Simulation summary

Formula & Space group & System & Method & Remark & Result & measured \\
\hline
BaZn3P3 & Pm-3n & - & BEEF-vdW & - & electronic DOS in a window of about ±0.4 eV centered on the Fermi energy 0.182 states/eV per atom & - \\
Ir4Pt4CuNi5 & P-1 & - & PET-OMat-S (machine-learned potential) & - & compression modulus 235 GPa & - \\
Ge2SnF8 & - & neutral fluorine-site vacancy (VF) (site 1 of 3) in a sheet, 33-atom supercell & HISS & doubtful & calculated widest band gap in the vicinity of the Fermi level 2.356 eV & - \\
V2Ru & P-3m1 & (11-20) surface plane, 10.3 Å slab & GGA-PBEsol & - & electron work function 4.60 eV & - \\
SbGaS2Te & Cc & (010) surface plane, 9.3 Å slab & HISS & - & calculated smallest direct gap 1.736 eV & - \\
dinickel silicide & P-62m & - & r²SCAN & - & unit cell dimension a 6.377 angstrom; lattice constant c 2.735 angstrom; ρ 7.524 g cm⁻³; mean distance to the closest neighbouring atom 2.323 angstrom; minimum interatomic distance 2.285 angstrom & Ni2Si (orthorhombic, Pnma): density = 7.23 g/cm³ \\
HfTa3WC5 & I4mm & (110) surface plane, 4.5 Å slab & GGA-PBEsol & - & calculated bandgap 0.00 eV & - \\
ordered Sc0.25In0.375Ga0.375N & Cm & neutral indium-site vacancy (VIn) (site 2 of 3), 32-atom supercell & GGA-PBEsol & - & total magnetic moment per cell 3 μ_B; max. atomic spin moment ms 0.619 μ_B & - \\
TaWCr2 & Fm-3m & neutral chromium-site vacancy (VCr), relative to the pure elements, supercell of 32 atoms & PET-OMat-S (machine-learned potential) & - & E_f 2.52 eV & - \\
zircon-type scandium vanadate & - & niobium substitutional on scandium (Nb_{Sc}), substitution level 1/6 & r²SCANh & - & calculated widest band gap in the vicinity of the Fermi level 3.336 eV; calculated occupied-unoccupied gap 0.337 eV & undoped ScVO4 (I41/amd): optical gap = 3.49 eV (77 K, lowest band of the luminescence excitation spectrum) \\
Sr2NiCu & R3m & - & HISS & - & calculated bandgap 0.00 eV & - \\
CsAuSe3 & C2/c & (010) surface plane, 13.1 Å slab & HISS & - & VBM depth below vacuum 6.06 eV & - \\
Ta2MoPd & P4/mmm & (110) surface plane, 6.9 Å slab & HSEsol & doubtful: it includes the strain energy of another functional's geometry & surface formation energy 2.61 J/m^2 & - \\
Pd2Ag5 & C2/c & (001) surface plane, 3.7 Å slab & HSE06 & - & calculated bandgap 0.00 eV & - \\
NiCuAl & Cmcm & (010) surface plane, 5.9 Å slab & SevenNet-l3i5 (machine-learned potential) & - & surface formation energy 1.84 J/m^2 & - \\
Mg2Ni4C & I41/amd & (001) surface plane, 16.8 Å slab & GGA-PBEsol & - & electronic DOS in a window of about ±0.2 eV centered on the Fermi energy 0.646 states/eV per atom & - \\